First-principles data

When half-Heusler ScRhTe is calculated with PET-OMAD-S (machine-learned potential), the lattice thermal conductivity at 300 K, averaged over x, y and z is 12.97 W/(m·K) and the average κL at 300 K (isotopically pure) is 13.20 W/(m·K).
We ran r²SCAN on Mg₅Zn₂O₇ (#139) (at 2.5 GPa) and found that its lattice thermal conductivity at 300 K, averaged over x, y and z is 21.55 W/(m·K), its κL (⊥ c, 300 K) is 24.54 W/(m·K) and its average κL at 300 K (isotopically pure) is 22.33 W/(m·K).
When PbGeSi₃ (#160) is calculated with GGA-PBEsol (remark: doubtful; metallic, and in good metals electrons carry most of the heat; the lattice part leaves out scattering by electrons, so may be too high), the lattice thermal conductivity at 300 K, averaged over x, y and z is 9.760 W/(m·K), the κL (⊥ c, 300 K) is 13.25 W/(m·K), the c-axis phonon thermal conductivity κph at T = 300 K is 2.782 W/(m·K) and the average κL at 300 K (isotopically pure) is 10.33 W/(m·K).
When CoSb₃ skutterudite is calculated with PET-MAD-S 1.6 (machine-learned potential), the lattice thermal conductivity at 300 K, averaged over x, y and z is 11.78 W/(m·K) and the average κL at 300 K (isotopically pure) is 11.89 W/(m·K). Experiment gives it a thermal conductivity of 5 W/(m K) (skutterudite, 300 K).
We ran r²SCAN on CuHg₂GaTe₄ (#82) (remark: doubtful) and found that its lattice thermal conductivity at 300 K, averaged over x, y and z is 1.443 W/(m·K), its c-axis phonon thermal conductivity κph at T = 300 K is 1.372 W/(m·K) and its average κL at 300 K (isotopically pure) is 1.448 W/(m·K).
We ran PET-MAD-S 1.6 (machine-learned potential) on KYSeTe (R3m) and found that its lattice thermal conductivity at 300 K, averaged over x, y and z is 3.256 W/(m·K), its κL (⊥ c, 300 K) is 3.925 W/(m·K), its c-axis phonon thermal conductivity κph at T = 300 K is 1.917 W/(m·K) and its average κL at 300 K (isotopically pure) is 3.325 W/(m·K).
We ran PET-MAD-S 1.6 (machine-learned potential) on m-HfO₂ (at 2 GPa) and found that its lattice thermal conductivity at 300 K, averaged over x, y and z is 13.26 W/(m·K) and its average κL at 300 K (isotopically pure) is 13.32 W/(m·K). In the lab, HfO2 (monoclinic, P21/c) at ambient pressure shows a thermal conductivity of 1.14 W/(m K).
When wurtzite CdSe (P63mc) (+0.75% uniaxial strain along [11-20]) is calculated with GGA-PBEsol (remark: doubtful), the lattice thermal conductivity at 300 K, averaged over x, y and z is 7.571 W/(m·K), the κL (⊥ c, 300 K) is 7.377 W/(m·K), the c-axis phonon thermal conductivity κph at T = 300 K is 7.959 W/(m·K) and the average κL at 300 K (isotopically pure) is 7.774 W/(m·K). Measurements on CdSe (hexagonal, P63mc) find a thermal conductivity of 6.9 W/(m K) (single crystal, along c, undoped). Measurements on unstrained CdSe (hexagonal, P63mc) find a thermal conductivity of 0.09 W/(cm K). Measurements on unstrained CdSe (hexagonal, point group 6mm, P63mc) find a thermal conductivity of 6.2 W/(m K) (single crystal, in the basal plane, 293 K).
When ordered Na₂Se₀.₂₅S₀.₇₅ (#221) is calculated with r²SCAN, the lattice thermal conductivity at 300 K, averaged over x, y and z is 3.702 W/(m·K) and the average κL at 300 K (isotopically pure) is 3.724 W/(m·K).
When ordered Ga₀.₂₅Al₀.₇₅Sb (#38) is calculated with PET-MAD-S 1.6 (machine-learned potential), the lattice thermal conductivity at 300 K, averaged over x, y and z is 34.68 W/(m·K) and the average κL at 300 K (isotopically pure) is 35.33 W/(m·K).
When ordered In₀.₆₂₅Ga₀.₃₇₅P (#160) is calculated with PET-OMAD-S (machine-learned potential), the lattice thermal conductivity at 300 K, averaged over x, y and z is 25.12 W/(m·K), the κL (⊥ c, 300 K) is 27.68 W/(m·K), the c-axis phonon thermal conductivity κph at T = 300 K is 20.01 W/(m·K) and the average κL at 300 K (isotopically pure) is 25.50 W/(m·K).
When Ge is calculated with r²SCAN, the lattice thermal conductivity at 300 K, averaged over x, y and z is 61.31 W/(m·K) and the average κL at 300 K (isotopically pure) is 69.53 W/(m·K). As measured, it has a thermal conductivity of 0.58 W/(cm K) (300 K, intrinsic).
When Mg5ZnTe6 (P31m) is calculated with PET-OMat-S+D3(BJ) (machine-learned potential), the lattice thermal conductivity at 300 K, averaged over x, y and z is 5.568 W/(m·K), the κL (⊥ c, 300 K) is 5.240 W/(m·K), the c-axis phonon thermal conductivity κph at T = 300 K is 6.223 W/(m·K) and the average κL at 300 K (isotopically pure) is 5.697 W/(m·K).
We ran PET-MAD-S 1.6 (machine-learned potential) on beta-SiC (+1.5% biaxial strain in the (110) plane) and found that its lattice thermal conductivity at 300 K, averaged over x, y and z is 412.3 W/(m·K) and its average κL at 300 K (isotopically pure) is 463.6 W/(m·K). In experiments on unstrained SiC (β, F-43m), the thermal conductivity is 4.9 W/(cm K).
We ran PET-OMAD-S (machine-learned potential) on SnSi₅ (#119) (at 3 GPa) and found that its lattice thermal conductivity at 300 K, averaged over x, y and z is 26.40 W/(m·K), its κL (⊥ c, 300 K) is 31.13 W/(m·K) and its average κL at 300 K (isotopically pure) is 28.06 W/(m·K).
When InAl₂P₃ (#119) (at 4 GPa) is calculated with PET-OMAD-S (machine-learned potential), the lattice thermal conductivity at 300 K, averaged over x, y and z is 24.41 W/(m·K), the κL (⊥ c, 300 K) is 28.45 W/(m·K) and the average κL at 300 K (isotopically pure) is 24.45 W/(m·K).
When pyrite FeS₂ (#205) (at 15 GPa) is calculated with PET-MAD-S 1.6 (machine-learned potential), the lattice thermal conductivity at 300 K, averaged over x, y and z is 63.86 W/(m·K) and the average κL at 300 K (isotopically pure) is 68.22 W/(m·K). As measured, FeS2 (Pa-3) at ambient pressure has a thermal conductivity of 47.8 W/(m K) (single crystal, 295 K).
We ran r²SCAN on Li₃TaO₄ (#12) (-1% biaxial strain in the (001) plane) and found that its lattice thermal conductivity at 300 K, averaged over x, y and z is 7.841 W/(m·K) and its average κL at 300 K (isotopically pure) is 7.867 W/(m·K).
When Ga₂AlNP₂ (#119) (+3% uniaxial strain along [001]) is calculated with PET-OMAD-S+D3(BJ) (machine-learned potential), the lattice thermal conductivity at 300 K, averaged over x, y and z is 27.29 W/(m·K), the κL (⊥ c, 300 K) is 29.96 W/(m·K) and the average κL at 300 K (isotopically pure) is 27.86 W/(m·K).
We ran r²SCAN on ordered Mg₂Sn₀.₅Ge₀.₅O₄ (#216) and found that its lattice thermal conductivity at 300 K, averaged over x, y and z is 19.00 W/(m·K) and its average κL at 300 K (isotopically pure) is 19.56 W/(m·K).
When kesterite Cu₂ZnSnS₄ (-1.2% biaxial strain in the (001) plane) is calculated with PET-OMat-S (machine-learned potential), the lattice thermal conductivity at 300 K, averaged over x, y and z is 8.600 W/(m·K), the κL (⊥ c, 300 K) is 8.539 W/(m·K), the c-axis phonon thermal conductivity κph at T = 300 K is 8.721 W/(m·K) and the average κL at 300 K (isotopically pure) is 8.701 W/(m·K). When unstrained Cu2ZnSnS4 (I-4) is measured, the thermal conductivity is 4.72 W/(m K) (300 K) and the thermal conductivity is 5.1 W/(m K) (single crystal, 295 K, 3-omega method).
When TiSiC2 (R3m) (at 6 GPa) is calculated with PET-OMat-S (machine-learned potential), the lattice thermal conductivity at 300 K, averaged over x, y and z is 86.31 W/(m·K), the κL (⊥ c, 300 K) is 103.7 W/(m·K), the c-axis phonon thermal conductivity κph at T = 300 K is 51.55 W/(m·K) and the average κL at 300 K (isotopically pure) is 93.61 W/(m·K).
When ilmenite MgTiO₃ (-4.5% uniaxial strain along [0001]) is calculated with PET-MAD-S 1.6 (machine-learned potential), the lattice thermal conductivity at 300 K, averaged over x, y and z is 14.76 W/(m·K), the κL (⊥ c, 300 K) is 14.97 W/(m·K), the c-axis phonon thermal conductivity κph at T = 300 K is 14.35 W/(m·K) and the average κL at 300 K (isotopically pure) is 14.94 W/(m·K). Experimentally, unstrained MgTiO3 (R-3) has a thermal conductivity of 7.53 W/(m K) (commercial dielectric ceramic grade) and a thermal conductivity of 6.7 W/(m K) (ceramic, 298 K, 1.7% porosity).
We ran r2SCAN+D3(BJ) on 2H-WS2 (P63/mmc) and found that its lattice thermal conductivity at 300 K, averaged over x, y and z is 134.1 W/(m·K), its κL (⊥ c, 300 K) is 199.4 W/(m·K) and its average κL at 300 K (isotopically pure) is 185.9 W/(m·K). As measured, it has a thermal conductivity of 53 W/(m K) (bilayer) and a thermal conductivity of 124 W/(m K) (in the basal plane, 295 K).
When epsilon-InSe (P-6m2) (at 6 GPa) is calculated with r2SCAN+D3(BJ) (remark: doubtful: two programs disagree under rev-vdW-DF2), the lattice thermal conductivity at 300 K, averaged over x, y and z is 6.835 W/(m·K), the κL (⊥ c, 300 K) is 7.699 W/(m·K) and the average κL at 300 K (isotopically pure) is 6.955 W/(m·K). When InSe (γ, R3m) at ambient pressure is measured, the thermal conductivity is 0.76 W/(m K) (along c) and the thermal conductivity is 8.5 W/(m K) (in the basal plane).
We ran PET-OMat-S+D3(BJ) (machine-learned potential) on BiSBr (#156) and found that its lattice thermal conductivity at 300 K, averaged over x, y and z is 2.975 W/(m·K), its κL (⊥ c, 300 K) is 4.090 W/(m·K), its c-axis phonon thermal conductivity κph at T = 300 K is 0.745 W/(m·K) and its average κL at 300 K (isotopically pure) is 2.988 W/(m·K).
When MgV₂O₆ (#12) is calculated with PET-MAD-S 1.6 (machine-learned potential) (remark: doubtful: the cells may differ in a second way, such as a distortion that only some of them made, so their differences needn't come from the stated change), the lattice thermal conductivity at 300 K, averaged over x, y and z is 2.868 W/(m·K) and the average κL at 300 K (isotopically pure) is 2.875 W/(m·K).
We ran PET-MAD-S 1.6 (machine-learned potential) on skutterudite IrSb₃ (-2.4% biaxial strain in the (111) plane) and found that its lattice thermal conductivity at 300 K, averaged over x, y and z is 14.87 W/(m·K), its κL (⊥ c, 300 K) is 14.80 W/(m·K), its c-axis phonon thermal conductivity κph at T = 300 K is 15.02 W/(m·K) and its average κL at 300 K (isotopically pure) is 14.99 W/(m·K). As measured, unstrained IrSb3 (skutterudite, Im-3) has a thermal conductivity of 16 W/(m K) (298 K, lattice part), a thermal conductivity of 9 W/(m K) (300 K) and a thermal conductivity of 17.7 W/(m K) (polycrystal, 298 K, hot-pressed).
When wurtzite BAs is calculated with r²SCAN, the lattice thermal conductivity at 300 K, averaged over x, y and z is 1071 W/(m·K), the κL (⊥ c, 300 K) is 1156 W/(m·K), the c-axis phonon thermal conductivity κph at T = 300 K is 900.8 W/(m·K) and the average κL at 300 K (isotopically pure) is 1236 W/(m·K). Experimentally, BAs (F-43m) has a thermal conductivity of 1000 W/(m K) and a thermal conductivity of 1500 W/(m K) (295 K, nanosecond TDTR). Experimentally, BAs (zincblende, F-43m) has a thermal conductivity of 1000 W/(m K) (single crystal, grown by chemical vapor transport).
When Al5As4Sb (I-4m2) (+1% uniaxial strain along [001]) is calculated with PET-OMat-S+D3(BJ) (machine-learned potential), the lattice thermal conductivity at 300 K, averaged over x, y and z is 32.41 W/(m·K), the κL (⊥ c, 300 K) is 38.51 W/(m·K) and the average κL at 300 K (isotopically pure) is 32.62 W/(m·K).
When Sc2InYN4 (P2/m) is calculated with GGA-PBEsol (remark: doubtful), the lattice thermal conductivity at 300 K, averaged over x, y and z is 9.528 W/(m·K) and the average κL at 300 K (isotopically pure) is 9.532 W/(m·K).
When NaRhO₂ (#227) is calculated with PET-MAD-S 1.6 (machine-learned potential), the lattice thermal conductivity at 300 K, averaged over x, y and z is 25.63 W/(m·K) and the average κL at 300 K (isotopically pure) is 25.64 W/(m·K).